Experiment gives BaTiO3 (Amm2) a volume of 12.87 Å³/atom (diffraction). BaTiO3 (Amm2) was studied in rigid-ion Morse (force field) (remark: doubtful), where its volume equals 12.8 Å³ per atom. Within DFT-PBE, orthorhombic InO₄Ta (Cmmm, No. 65) (under biaxial strain of +1% in the (100) plane) is found to have a longest distance from In to its first shell of neighbours of 2.309 Å and a strain normal to the (100) plane of -0.377 %.